Simulation summary

[G0W0 from r2SCAN] NbTiSbO6 in C2, no. 5, gap: G0W0, wavelength: 589, thickness: 500: calculated G0W0 band gap to which the spectrum is shifted = 3.80 eV
[G0W0 from r2SCAN] Ba3Si2O4Te3 in R3m, no. 160: calculated G0W0 band gap to which the spectrum is shifted = 3.67 eV, calculated G₀W₀ gap = 3.67 eV
[G0W0 from r2SCAN] Ba3BO3P in P6_3/mmc, no. 194: calculated G0W0 band gap to which the spectrum is shifted = 2.90 eV, calculated G₀W₀ gap = 2.90 eV
[G0W0 from r2SCAN] MoTaNaO6 in R3, no. 146: calculated G0W0 band gap to which the spectrum is shifted = 3.71 eV, calculated G₀W₀ gap = 3.71 eV
[G0W0 from r2SCAN] MoTaLiO6 in Pbcn, no. 60: calculated G0W0 band gap to which the spectrum is shifted = 4.11 eV, calculated G₀W₀ gap = 4.11 eV
[G0W0 from r2SCAN] SnSr3KSb in Pmc2_1, no. 26, gap: G0W0, wavelength: 1064, thickness: 500: calculated G0W0 band gap to which the spectrum is shifted = 0.65 eV, calculated G₀W₀ gap = 0.65 eV
[G0W0 from r2SCAN] BaSbO3 in R-3, no. 148: calculated G0W0 band gap to which the spectrum is shifted = 1.80 eV, calculated G₀W₀ gap = 1.80 eV; vs experiment: BaSbO3 (breathing-distorted cubic perovskite, Fm-3m): smallest direct gap = 2.54 eV (powder, 300 K, diffuse reflectance spectroscopy)
[G0W0 from r2SCAN] Al2SrSe4 in Cccm, no. 66: calculated G0W0 band gap to which the spectrum is shifted = 4.73 eV, calculated G₀W₀ gap = 4.73 eV
[G0W0 from r2SCAN] CaBa2SeO6 in Fm-3m, no. 225: calculated G0W0 band gap to which the spectrum is shifted = 4.94 eV, calculated G₀W₀ gap = 4.94 eV
[G0W0 from r2SCAN] CsGeBr2Cl in Cmcm, no. 63, gap: G0W0, wavelength: 589, thickness: 500: calculated G0W0 band gap to which the spectrum is shifted = 3.93 eV